First-principles data

Crystal	Symmetry	observed	Theory	Result
SrMg2Au4Zn	R-3m	-	r2SCAN	bare Drude plasma energy 4.92 eV; minimum unscreened ħω_p over polarizations 3.39 eV; localized surface plasmon resonance quality factor −ε1/ε2 at 633 nm 0.41; fraction of incident sunlight absorbed by an opaque specimen 30 %; light transmittance τv of a 10 nm layer 19 %; spectral extent of optical hyperbolicity 0.00 eV
Ba2SrSn2Sb4	No. 12	-	r2SCAN+rVV10	Re(ε) at 633 nm 10; absorptive part ε2 of the complex permittivity for 633 nm light 13
V2MoSe4S2	No. 156	-	r2SCAN+rVV10	me* in the ab plane 0.66 m₀
Pd2CuAg5	No. 55	-	r2SCAN	unscreened plasma frequency 6.82 eV; rms Fermi velocity ⟨v_F²⟩^(1/2) 9.66 ×10⁵ m/s; interconnect figure of merit ρλ 10.9 ×10⁻¹⁶ Ω m²; minimum plasma frequency 6.76 eV; max. plasma freq. 6.91 eV; best-axis ρλ 10.7 ×10⁻¹⁶ Ω m²
BaTm2CuO5	No. 62	-	r2SCAN	hole effective mass along [100] 9.7 m₀; hole mass along the b-axis 18 m₀; c-axis hole effective mass 29 m₀
CuNi2(PO4)2	No. 2	-	r2SCAN+U	bulk-to-shear modulus ratio 2.15; P-wave velocity VP 6.30 km s⁻¹; transverse elastic wave velocity vt 3.37 km s⁻¹; Debye-averaged speed of sound 3.77 km s⁻¹; Debye temp. 506 K; glass limit of κ_lat 1.5 W/m·K
Rb2RuBr4Cl2	No. 12	-	r2SCAN+rVV10 shifted to the HSE06 gap	refractive index nb at 589 nm 2.17; refractive index at 589 nm in a direction 38° from the a axis 2.22; refractive index (589 nm, 28° from c) 2.39
Ba3Lu2O5Se	P4/mmm	-	r2SCAN	n(O 2p) per atom summed over filled states 5.1; DOS-weighted average of E − E_VBM over occupied O 2p states -2.41 eV; n(Se 4p) per atom summed over filled states 5.3; DOS-weighted average of E − E_VBM over occupied Se 4p states -0.83 eV
SbAt3Br2Cl6	P-1	-	r2SCAN+rVV10	cell volume per atom 34 Å³/atom
LiYMo2O8	No. 2	volume = 13.00 Å³/atom (diffraction)	r2SCAN	cell volume per atom 13 Å³/atom
CaY2Zn6	P6/mmm	-	r2SCAN	mean Ca Bader volume 13.9 Å^3; mean Y Bader volume 16.7 Å^3; mean Zn Bader volume 22.5 Å^3
BiIrS2	No. 156	-	HSE06	theoretical band gap including spin-orbit coupling 0.00 eV